chalcopyrite CGSe, +2.25% equibiaxial strain in (110) | r²SCAN | volume: 22.5 Å³ per atom; vs observed: unstrained CuGaSe2 (I-42d): volume = 21.76 Å³/atom (293 K, diffraction)
Ni2AuCd in P4/mmm | r²SCAN | minimum optical phonon frequency ω_min at the Γ point (imaginary modes negative): 86.50 cm⁻¹
rhombohedral Na2CaSnBr6 in R3 | r²SCAN | minimum optical phonon frequency ω_min at the Γ point (imaginary modes negative): 48.92 cm⁻¹ | direction-averaged optical dielectric constant: 3.461 | directionally averaged long-wavelength refractive index: 1.860 | birefringence (ne − no): 0.003
rhombohedral MoBr6 in R-3 | HSE06 | calculated E_gap: 0.79 eV
tetragonal InAlB2N4 in I-42m | PET-OMAD-S (machine-learned potential) | C44: 156.1 GPa | Poisson's ratio from the Hill-averaged bulk and shear moduli: 0.246 | Vickers hardness predicted by an empirical model: 21.41 GPa | polycrystalline longitudinal elastic wave velocity vl: 9.100 km/s | vt (polycrystal): 5.284 km/s | ΘD (elastic): 840.2 K
tetragonal YScSi in P4/nmm | PBEsol | compression modulus: 80 GPa
NaReCl6 in R-3 | PET-OMat-S (machine-learned potential) (remark: without LO-TO splitting) | highest phonon wavenumber at q = 0 (without LO–TO splitting): 359 cm⁻¹
monoclinic Cs2Cd2OSe2 in C2/m | MACE-MPA-0 (machine-learned potential) | isotropic shear modulus μ (Hill approximation): 11.11 GPa | VRH Young's modulus: 27.61 GPa | Poisson's ratio from the Hill-averaged bulk and shear moduli: 0.243 | polycrystalline longitudinal elastic wave velocity vl: 2.529 km/s | vt (polycrystal): 1.474 km/s | ΘD (elastic): 155.2 K
trigonal BGa2As2Sb in P3m1 | PBEsol (remark: doubtful) | direction-averaged optical dielectric constant: 13.39 | isotropic average of the lattice thermal conductivity tensor at 300 K: 35.00 W/mK | lattice thermal conductivity κ⊥ (normal to c) at 300 K: 38.72 W/mK | κL along the c axis at 300 K: 27.56 W/mK | κl,avg (300 K, no isotope scattering): 36.08 W/mK | directionally averaged long-wavelength refractive index: 3.660
tetragonal InGa2P2As in I-4m2 | PBEsol (remark: doubtful) | low-frequency dielectric constant: 14.8
Tl2LiIrCl6 in I4/m | PET-MAD-S 1.6 (machine-learned potential) | ΔEf: -1.20 eV atom⁻¹
tetragonal Ca3LaFe4C4 in I4mm, -1.5% equibiaxial strain in (100) | SevenNet-0 (machine-learned potential) | strain-induced change in total energy: 2.289 meV/atom | average of the two in-plane principal stresses (tension taken as positive): -1.512 GPa
orthorhombic Bi2TeO6 in Ccce | LDA | electron effective mass m*: 0.48 m0
rhombohedral Ti3S3Se2Te in R3, +2.4% [0001] uniaxial strain | r²SCAN+D3(BJ) | length of lattice vector a: 6.056 Å | c lattice constant: 18.66 Å | mass density: 4.414 g cm⁻³ | mean nearest-neighbor separation: 2.476 Å | smallest first-neighbour distance of titanium: 2.395 Å | d_max from Ti to its first coordination shell: 2.775 Å
CuHg2As2O8 in P-1 | r²SCAN | net spin moment: 0.08 μ_B/atom
rhombohedral Pb4MgS5 in R-3m, pressure: 1 GPa | AM05 | volume: 23.8 Å³ per atom